DFT results

The (100) surface of In2AlP2Sb (Imm2) (10.5 Å film) was studied in DFT (PBEsol), where its mean distance to the nearest neighbour equals 2.498 Å, its distance between the film's outermost nuclei equals 9.363 Å and its shortest distance between two atoms equals 2.345 Å.

Within DFT (PBE), a neutral vacant O site (next to 2 Ge and 1 Sn) in SnGeO4 (Pnc2, no. 30) (24-atom host supercell, chemical potentials taken from the elemental phases) (remark: doubtful: it includes the strain energy of another functional's geometry) is found to have a defect formation energy of 3.46 eV.

As at a substitutional site (site 2 of 2) in R8 Si (3.12% As substitution) was studied in DFT-LDA, where its calculated gap between filled and empty levels equals 0.000 eV.

In3Ga3Sb5P (P31m, no. 157) was studied in DFT (PBEsol), where its volume equals 29.9 Å³/atom.

Cs2AgInCl6 double perovskite (Fm-3m, no. 225) was studied in DFT (PBEsol), where its density equals 4.162 g/cm³, its mean distance to the nearest neighbour equals 2.773 Å, its lattice constant a equals 10.38 Å and its mean distance from Cl to its 2 nearest neighbours equals 2.596 Å. In the lab, it shows a = 10.481 Å (cubic double perovskite (elpasolite), powder XRD).

a NaBi(101) slab (P4/mmm, no. 123) (8.5 Å thick) was studied in LDA+SOC (remark: doubtful: it includes the strain energy of another functional's geometry), where its surface energy equals 0.36 J/m2.

A 2D slab of InCr3O4Cl4 (Pmm2, no. 25) (thickness 1 layer) was studied in r²SCANh, where its net moment equals 0.75 μB/atom.

C49 HfSi2 (Cmcm, no. 63) was studied in DFT (PBE) (remark: doubtful: it includes the strain energy of another functional's geometry), where its energy of formation equals -0.61 eV/atom.